DFT results

PBEsol run on GaB₄N₃P₂ in R3m, +2% biaxial strain in the (0001) plane finished: theoretical band gap Eg = 0.43 eV
LDA+U run on CSiO₄ in P2₁ finished: theoretical band gap Eg = 6.67 eV
RPBE run on HfZrS₄ (hafnium zirconium sulfide) in P4̄m2 finished: theoretical band gap Eg = 0.96 eV
HSE06 run on CdSiS3, sheet finished: theoretical band gap Eg = 0.00 eV
r2SCAN run on Ga₂SeTe₂, 2D sheet finished: theoretical band gap Eg = 0.00 eV
r2SCAN run on SrPbTi₂O₆ (strontium lead titanium oxide) in P4/mmm finished: theoretical band gap Eg = 2.30 eV; vs measured: Pb0.5Sr0.5TiO3 (alloy): optical gap = 3.55 eV (film)
HSE06@PBE run on magnesium monoxide finished: theoretical band gap Eg = 6.52 eV; vs measured: band gap = 7.8 eV (rock-salt, approximate)
HSE06 run on TaVO₅ (tantalum vanadium oxide) in P2₁/m finished: theoretical band gap Eg = 2.94 eV
GW (G0W0@PBE) run on InBN₂ in P4̄m2, +1.5% uniaxial strain along [110], other dimensions held finished: theoretical band gap Eg = 1.29 eV
GLLB-SC run on gallium mononitride, +2% biaxial strain in the (0001) plane finished: theoretical band gap Eg = 2.89 eV; vs measured: unstrained GaN (2H, P63mc): band gap = 3.4 eV
PBE run on Ba₂ZrTiO₆ (barium zirconium titanium oxide) in P4/mmm, -1.6% biaxial strain in the (100) plane finished: theoretical band gap Eg = 2.28 eV; vs measured: unstrained Ba2ZrTiO6 (alloy, Pm-3m): band gap = 3.3 eV (diffuse reflectance)
vdW-DF-cx run on Lu2Bi2AsCl in P3m1 finished: theoretical band gap Eg = 0.00 eV
HSE06@PBE run on intermetallic CaMg₂Bi₂ in P3̄m1 finished: theoretical band gap Eg = 1.14 eV
r2SCAN run on GeTiO₄ in F4̄3m, -4.5% biaxial strain in the (001) plane finished: theoretical band gap Eg = 4.68 eV
PBEsol run on ScTaO4 in P-1, +0.5% uniaxial strain along [100] finished: theoretical band gap Eg = 3.38 eV
r2SCAN run on NbSbO₅ in Cc finished: theoretical band gap Eg = 2.55 eV
HSEsol run on TiSi₂O₆ in C2, +1.5% biaxial strain in the (001) plane finished: theoretical band gap Eg = 5.86 eV
PBE run on CoO in I-4m2 finished: theoretical band gap Eg = 0.00 eV
LDA run on Pb₃TiZr₂O₉ (lead titanium zirconium oxide) in Cmmm finished: theoretical band gap Eg = 2.39 eV
optB88-vdW run on TaNbO₅ (tantalum niobium oxide) in Pmn2₁, +2.4% biaxial strain in the (001) plane finished: theoretical band gap Eg = 2.22 eV
LDA run on Zn6SnO8 in Fm-3m (remark: doubtful) finished: theoretical band gap Eg = 1.22 eV
PBEsol run on InAlPAs in Pmm2 finished: theoretical band gap Eg = 1.03 eV
PBE run on Mg₂Pb₃Se₅ (magnesium lead selenide) in I4/mmm, -1.6% uniaxial strain along [100] finished: theoretical band gap Eg = 0.53 eV
optB88-vdW run on HgAlO2 in R-3m, on the lattice of AgAlO2 finished: theoretical band gap Eg = 0.00 eV
LDA run on PbHgS₂ (lead mercury sulfide) in R3m, at 1.5 GPa finished: theoretical band gap Eg = 0.19 eV
HSE06 run on SnPtS₃Se in P3m1, -1.6% biaxial strain in the (0001) plane finished: theoretical band gap Eg = 1.32 eV
PBEsol run on intermetallic Ag₂Cu₃NiSn₂ in Amm2, -1% biaxial strain in the (001) plane finished: theoretical band gap Eg = 0.00 eV
r2SCAN run on SrCaRu₂O₆ (strontium calcium ruthenium oxide) in Imm2, +2% uniaxial strain along [100] finished: theoretical band gap Eg = 0.00 eV
PBEsol run on WMoS₃Se in P3m1 finished: theoretical band gap Eg = 0.68 eV
BLYP+D3(BJ) run on SiS2-type beryllium diiodide, +1.6% uniaxial strain along [001], other dimensions held (remark: doubtful: a control may not isolate what it is meant to, or may not be quite as described) finished: theoretical band gap Eg = 4.11 eV
PBE run on SnGe₃O₈ in C2 finished: theoretical band gap Eg = 2.58 eV
PBE run on CdHg₂S₃ (cadmium mercury sulfide) in Cm finished: theoretical band gap Eg = 0.00 eV